Simulation summary

ordered In$_{0.5}$Ga$_{0.5}$S$_{0.25}$Se$_{0.75}$ (P3m1, #156), Pb incorporated on the Ga sublattice (next to 1 In and 3 Se), (0001) biaxial strain ε$_{∥}$ = +1% (ordered-cell indexing), 1 of 8 sublattice sites; PBE+D3(BJ); lattice parameter a: 3.889 Å; unit cell dimension c: 16.20 Å; average distance from the impurity site to the 4 nearest atoms: 2.836 Å; per-atom volume change ΔV/V$_{0}$: 0.856 %
Cu$_{3}$Ni$_{2}$ (R$\bar{3}$m, #166), Pt incorporated on the Ni sublattice, 25% Pt substitution; PBEsol; lattice parameter a: 2.553 Å; unit cell dimension c: 30.68 Å; average distance from the impurity site to the 12 nearest atoms: 2.618 Å; per-atom volume change ΔV/V$_{0}$: 6.377 %
zirconium silicate (I$\bar{4}$m2, #119); PBEsol; lattice parameter a: 3.718 Å; unit cell dimension c: 9.886 Å; ρ$_{calc}$: 4.455 g/cc; average distance from each atom to its closest neighbor: 1.831 Å; shortest interatomic contact: 1.742 Å; vs measured: ZrSiO4 (phase not stated): density 4.7 g/cm³
ordered AlP$_{0.5}$As$_{0.5}$ (Pm, #6); r²SCAN; lattice parameter a: 6.825 Å; b: 3.941 Å; unit cell dimension c: 9.650 Å; cell angle beta (conventional cell): 90.02 degrees
Co$_{7}$Fe$_{9}$ (Pm$\bar{3}$m, #221), Mn incorporated on the Fe sublattice (next to 8 Fe), 5.56% Mn substitution; PBEsol; lattice parameter a: 5.626 Å; average distance from the impurity site to the 8 nearest atoms: 2.440 Å; per-atom volume change ΔV/V$_{0}$: -0.044 %
indium antimonide, thin (100)-oriented layer, around 8 Å in thickness; PBEsol; lattice parameter a: 3.223 Å; b: 6.005 Å; average distance from each atom to its closest neighbor: 2.999 Å; vertical height h between the lowest and highest atoms: 5.773 Å
alpha-PbF2 (Pnma); PBE; lattice parameter a: 6.570 Å; b: 3.943 Å; unit cell dimension c: 7.817 Å; ρ$_{calc}$: 8.042 g/cc; average distance from each atom to its closest neighbor: 2.440 Å; shortest interatomic contact: 2.415 Å; vs measured: a = 6.44, b = 3.899, c = 7.651 Å (diffraction, on the paper's own axes), density 8.24 g/cm³ (α, orthorhombic)
B$_{2}$MnO$_{6}$V (R$\bar{3}$, #148); PBE; lattice parameter a: 4.672 Å; unit cell dimension c: 14.78 Å
zinc-blende CdS (F-43m), Se substituting for S, 1 in 16; PBEsol; lattice parameter a: 5.853 Å; average distance from the impurity site to the 4 nearest atoms: 2.621 Å; per-atom volume change ΔV/V$_{0}$: 0.806 %
Ta (Im-3m), In substituting for Ta, 1 in 32; PBE; lattice parameter a: 3.322 Å; average distance from the impurity site to the 8 nearest atoms: 2.941 Å; per-atom volume change ΔV/V$_{0}$: 0.466 %
ordered Hf$_{0.5}$Ti$_{0.5}$Se$_{2}$ (P$\bar{3}$m1, #164), Zr incorporated on the Ti sublattice, substituted fraction x = 1/4; PBE+D3(BJ); lattice parameter a: 3.637 Å; unit cell dimension c: 11.96 Å; average distance from the impurity site to the 6 nearest atoms: 2.667 Å; per-atom volume change ΔV/V$_{0}$: 2.267 %
Ge$_{7}$Si$_{5}$Sn$_{2}$ (Cm, #8), Ga incorporated on the Si sublattice (site 3 of 5), substituted fraction x = 1/15; r²SCAN; lattice parameter a: 6.971 Å; b: 4.023 Å; unit cell dimension c: 23.39 Å; average distance from the impurity site to the 4 nearest atoms: 2.451 Å; per-atom volume change ΔV/V$_{0}$: 0.108 %
ordered Al$_{0.75}$In$_{0.25}$ (R$\bar{3}$m, #166), Sn incorporated on the In sublattice, doped at 1 in 9, biaxially strained by -1.5% in the (111) plane; PBE; lattice parameter a: 5.923 Å; unit cell dimension c: 7.602 Å; average distance from the impurity site to the 12 nearest atoms: 3.022 Å; per-atom volume change ΔV/V$_{0}$: 0.117 %
MoS$_{4}$Zr (P$\bar{6}$m2, #187), As incorporated on the S sublattice (next to 3 Zr), 25% As substitution; PBE+D3(BJ); lattice parameter a: 3.236 Å; unit cell dimension c: 12.77 Å; average distance from the impurity site to the 3 nearest atoms: 2.876 Å; per-atom volume change ΔV/V$_{0}$: -0.061 %
PbSnTe$_{2}$ (P4/mmm, #123), Bi incorporated on the Te sublattice (next to 2 Pb and 4 Sn), substituted fraction x = 1/16; PBEsol; lattice parameter a: 4.497 Å; unit cell dimension c: 6.374 Å; average distance from the impurity site to the 6 nearest atoms: 3.160 Å; per-atom volume change ΔV/V$_{0}$: -0.307 %
ordered Hf$_{0.25}$Zr$_{0.75}$N (Imm2, #44); r²SCAN; lattice parameter a: 3.176 Å; b: 10.94 Å; unit cell dimension c: 5.502 Å; ρ$_{calc}$: 8.830 g/cc; average distance from each atom to its closest neighbor: 2.275 Å; shortest interatomic contact: 2.267 Å